Simulation summary

## MoTaN (space group P4/nmm)
MACE-MPA-0 (machine-learned potential) results
mean atomic volume: 12 A^3/atom
expt.: volume 12.34 Å³/atom (diffraction)

## hafnium silicate (space group P6_3mc)
AM05 results
remark: doubtful: it includes the strain energy of another functional's geometry
enthalpy of formation: -3.0 eV atom⁻¹
expt.: HfSiO4 (I41/amd): formation enthalpy -2050 kJ/mol, or -3.542 eV/atom (powder, 298 K, drop solution calorimetry)